Calculated properties

compound, space group, system, functional, computed band gap [eV], lab value
La2RbTlO4, P-6m2, -, evGW@r²SCAN, 3.61, -
Ni4PtCoSi6, Pmm2, -, HSE06, 0.00, -
Cs2TeI6, Fm-3m, -, N12, 1.45, band gap 1.5 eV (indirect)
Sn4SeS3, Pm, "-3.6% biaxial strain in the (010) plane, other dimensions held", N12, 0.37, "SnS0.75Se0.25 (alloy, orthorhombic, Pnma): smallest direct gap 1.2 eV (film, UV-Vis transmission)"
GdLuO3, P63/mmc, on the lattice of GdScO3, PBEsol, 2.73, -
V4CrMn, P4/mmm, +2.4% biaxial strain in the (100) plane, MN12-SX, 0.00, -
Ti8W, I4/mmm, -, HSEsol, 0.00, -
r-BN, R3m, under an applied pressure of 3 GPa, r2SCAN, 4.50, "BN (3-layer polytype, R3m) at ambient pressure: optical gap 5.95 eV (8 K, micro-photoluminescence)"